DFT results

At the HSE06@PBE level, the (101) surface of stishovite (silica) (9.0 Å film) shows a computed band-gap energy of 5.76 eV. In the lab, bulk SiO2 (P42/mnm) shows an optical gap of 8.75 eV (single crystal, 290 K, optical absorption threshold).